| Compound | Symmetry | System | lab value | Theory | Remark | Cell volume per atom [A^3/atom] |
|---|---|---|---|---|---|---|
| Ba2 Li1 Na1 Nb4 O12 | I4/mmm | at 3 gigapascals | - | DFT-PBEsol | - | 12.7 |
| Hf2 N2 Se1 | Immm | - | - | DFT-HSE06 | - | 17.3 |
| F6 In2 Mn1 Zn1 | Fm3̄m | uniaxially strained by -3% along [110] | - | DFT-PBEsol | - | 14.3 |
| Sr3CdO4 | Pm-3m | - | - | optB88-vdW | - | 16.4 |
| Cr1 F6 Pb1 | I4/m | - | - | DFT-r2SCAN | - | 18.0 |
| La2 Pt5 Si2 | P4/mmm | - | - | vdW-DF3-opt2 | - | 18.6 |
| Ba2ZnF6 | I4/mmm | -2% biaxial strain in the (110) plane | - | DFT-PBEsol | - | 14.6 |
| Be1 S2 Sn1 | R3̄m | at 1.5 gigapascals | - | DFT-PBEsol | - | 16.9 |
| Mn3 Ni4 Pd1 | I4/mmm | - | - | SevenNet-0 (machine-learned potential) | doubtful: it relaxed to a cell whose proportions differ from the given one's by over 8% | 12.6 |
| Al3 Eu1 Mg1 | I4̄m2 | - | - | DFT-PBEsol | - | 21.7 |
| Ca1 Se3 Sn2 | P3̄m1 | - | - | DFT-PBEsol | - | 26.4 |
| Sn1 Ti2 | P6₃/mmc | uniaxially strained by +1.5% along [112̄0] | unstrained Sn1 Ti2 (P63/mmc): volume 17.81 Å³/atom (diffraction) | DFT-PBEsol | - | 17.8 |
| Co1 Hf4 Pt3 | Pm | - | - | DFT-r2SCAN | - | 17.9 |
| S2 Se4 W1 Zr2 | P3m1 | - | - | GFN1-xTB (tight binding) | doubtful: it relaxed to a cell whose proportions differ from the given one's by over 8% | 21.9 |
| Na₃TaF₈ (sodium octafluorotantalate) | C2/c | - | volume 12.42 Å³/atom (diffraction) | PET-OMat-S+D3(BJ) (machine-learned potential) | - | 12.5 |
| Ba3Pd2P4 | C2/m | - | - | DFT-HSE06 | - | 23.8 |